Calculated properties

ilmenite-type manganese metagermanate
functional: r2SCAN+rVV10
atomic volume: 10.3 A^3/atom
experiment: MnGeO3 (Pbca): volume 12.07 Å³/atom (diffraction)

aluminium trifluoride in Cmmm, orthorhombic
functional: r2SCAN meta-GGA
atomic volume: 12.5 A^3/atom
experiment: AlF3 (R-3c): volume 10.90 Å³/atom (diffraction)

LuScPt2In in Imm2
functional: r2SCAN meta-GGA
atomic volume: 20.1 A^3/atom

YPtGe in Amm2, orthorhombic
functional: r2SCAN meta-GGA
atomic volume: 20.8 A^3/atom

PbNi₂F₆ in R32, rhombohedral
functional: r2SCAN meta-GGA
atomic volume: 13.5 A^3/atom

Pd₈B in P3̄m1, trigonal
functional: r2SCAN meta-GGA
atomic volume: 14.3 A^3/atom

ThIr₃Si₂ in P6/mmm, hexagonal
functional: r2SCAN meta-GGA
atomic volume: 16.5 A^3/atom

potassium metaborate in I4̄2d, tetragonal
functional: DFT (PBE)
atomic volume: 10.3 A^3/atom
experiment: KBO2 (R-3c): volume 14.37 Å³/atom (diffraction)